Computed values

Calculations on MgB2O4 (C2/c) (compare: mixture) with BEEF-vdW against the same mixture relaxed again yield a formation energy from competing phases (BEEF-vdW) of 66 meV atom⁻¹.
Calculations on Cu$_{3}$Mn$_{3}$S$_{8}$ (R-3m, no. 166) with PBEsol+DMFT at 600 K with a fixed double counting yield a magnetic-ion share of the DMFT DOS at the gap edge where that share is smaller (0 if gapless or if a wide band sets the gap) of 0.00 %.
Calculations on HgK$_{2}$Se$_{4}$Sn (I-42m, no. 121) with DFT (r2SCAN) yield a computed energy gap of 2.0 eV. Experiment gives HgK2Se4Sn (tetragonal) a band gap of 2.01 eV.
With DFT (r2SCAN), we obtain for tetragonal spinel nickel rhodite an average volume per atom of 11 Å³ per atom.
With r²SCAN+U, we obtain for Co$_{2}$F$_{2}$O$_{3}$Te (Pnma, no. 62) an average volume per atom of 13 Å³ per atom. Experiment gives it a volume of 12.46 Å³/atom (293 K, diffraction).
With hybrid DFT (HSE06), we obtain for CdInSbTe (Pmn21) a computed energy gap of 0.9 eV.
Calculations on Ca8Bi4H2O (I4/mmm) with r²SCAN+rVV10 yield a net magnetization of 0.0 μB per atom.
With AFQMC on cohesion (against r²SCAN), we obtain for AgGaMg$_{2}$Te$_{4}$ (I-42m, no. 121) a cohesive energy correction ΔE$_{coh}$ from AFQMC of 0.04 eV atom⁻¹.